First-principles data

We ran BEEF-vdW, on RPBE's structures on the AlV₂C MAX phase (0001) surface (P6₃/mmc) (slab: large) and found that its CO adsorption energy (BEEF-vdW) is -2.43 eV. When the (0001) surface of LiGe3AsTe5 (R3m) is calculated with r2SCAN+rVV10 (remark: may be polar), the E_surf is 0.51 J/m^2. We ran DD-RSH-CAM on Zn₂BaO₃ (Immm) and found that its calculated DD-RSH-CAM band gap is 4.35 eV. When TaUC₂ (R3̄m) is calculated with r2SCAN+rVV10, the highest magnetic moment on any atom is 1.15 μB, the magnetization is 0.00 T, the absolute value of the spin polarization at EF is 0.00 % and the ferromagnetic stabilization energy relative to the lowest competing magnetic order is -21 meV per magnetic atom. When the Ni2In-type GaNiMn (0001) surface is calculated with RPBE, the RPBE-calculated nitrogen adsorption energy ΔE_N* is -0.21 eV. When the V_{S}⁰ defect in Bi₃SbS₆ (P2₁/m) is calculated with r2SCAN+rVV10, the vacancy-induced change in total magnetic moment is 0.00 μB. We ran r2SCAN+rVV10 on Ga₂Sr₂O₅ (Pbca) and found that its shear modulus G is 44 GPa and its Young's modulus is 114 GPa. When the (211) surface of NiZn4 (I4/m) (no spin) is calculated with r²SCAN, the work function Φ is 4.20 eV. We ran HSE on AgUF6 (P42/mcm) and found that its calculated energy gap is 3.59 eV. We ran r2SCAN+rVV10 on BiAlCdTe (Pmn2₁) and found that its formation energy is -0.25 eV per atom. When gamma-Li₃BN₂ is calculated with r²SCAN, the formation energy is -0.96 eV per atom. Experimentally, Li3BN2 (P42/mnm) has a formation enthalpy of -0.923 eV per atom (give or take 0.029). We ran r²SCAN on the (011) surface of Ca3Pd6Bi5 (Immm) and found that its E_surf is 0.56 J/m^2. We ran r²SCAN on SnCuLi₂ (F4̄3m) and found that its bulk modulus is 58 GPa. We ran r²SCAN on the Zr₅Sb₃P (112̄2) surface (P6₃/mcm) and found that its work function Φ is 3.89 eV. We ran r2SCAN+rVV10 on the Mg₂CaAs₂ (112̄0) surface (P3̄m1) and found that its ionization potential (semilocal DFT) is 4.45 eV and its CBM depth below vacuum (semi-local functional) is 2.90 eV. We ran r2SCAN+rVV10 on GaNdTe₂ (Cmcm) and found that its shear modulus G is 25 GPa and its Young's modulus is 65 GPa. We ran HSE on La3AgSiSe7 (P63) and found that its calculated smallest direct gap is 2.51 eV. When the Ga₃Ca₂ (001) surface (Immm) is calculated with r²SCAN, the E_surf is 0.86 J/m^2. We ran r2SCAN+rVV10 on C₆O₃N₆ (P2₁/c) and found that its formation energy is 0.33 eV per atom. When Pb₂Cd₂SbP₃ (C2) is calculated with r2SCAN+rVV10, the calculated energy gap is 0.00 eV. When the Cu₅PdLa₂ (211̄) surface (P2₁/m) is calculated with r²SCAN, the work function Φ is 3.33 eV. When cubic antiperovskite Ca₃SbN (temperature: 300, doping: 20) is calculated with r²SCAN, the complexity factor (n-type, 10²⁰ carriers/cm³, 300 K) is 2.0, the peak σS² along the most favorable axis relative to σS² along the least favorable axis at equal n-type doping (300 K) is 1.0, the Nv*K* for holes (p = 10²⁰ cm⁻³, T = 300 K) is 1.3 and the peak σS² along the most favourable axis relative to σS² along the least favourable axis at equal p-type doping (300 K) is 1.0. When the Al₂InAu₆ (110) surface (I4/mmm) is calculated with r2SCAN+rVV10, the E_surf is 0.89 J/m^2. We ran G0W0 from r2SCAN (with r2SCAN's spin-orbit coupling added) on ZnBeO2 (I-42d) and found that its calculated lowest direct energy gap at the G0W0 level including spin–orbit interaction is 5.51 eV and its calculated minimum direct gap minus fundamental gap from G0W0 with spin-orbit coupling is 0.00 eV. We ran r2SCANh on Bi16Zr7SnO40 (Cm) (remark: with spin-orbit coupling) and found that its signed distance to the hull of all other phases (positive above) is 86 meV atom⁻¹. When the V_{N}⁰ defect in Hf₃GeN (Cmcm) is calculated with r²SCAN, the vacancy-induced change in total magnetic moment is 0.00 μB. We ran r2SCAN+rVV10 on Ga₂Se₃ (R3̄m) and found that its average volume per atom is 21.7 Å³/atom. In the lab, Ga2Se3 (Cc) shows a volume of 24.56 Å³/atom (diffraction). When interstitial Br in As2Te2Se (R-3m) is calculated with r2SCAN+rVV10, against HSE06's band edges (remark: relaxed again to a volume 8% larger than its try's), the EC − ED is 0.14 eV, the acceptor ionisation energy (EA − EV) is 0.68 eV and the min(ET − EV, EC − ET) for the deepest defect level is 0.14 eV. We ran DD-r2SCANH with spin-orbit coupling on wolframite-type WMgO₄ (P2/c) and found that its offset of the lowest direct gap above the band gap computed with DD-r²SCANH is 0.07 eV. When V₁₅TiO₂₄ (P1) is calculated with r2SCAN+U, the average volume per atom is 10.2 Å³/atom. We ran r2SCAN+rVV10 on the In₄CdP₄Se (112̄0) surface (R3m) and found that its VBM depth below vacuum is 5.47 eV. We ran revTPSS on AuCu II and found that its magnetic moment is 0.00 Bohr magnetons per atom.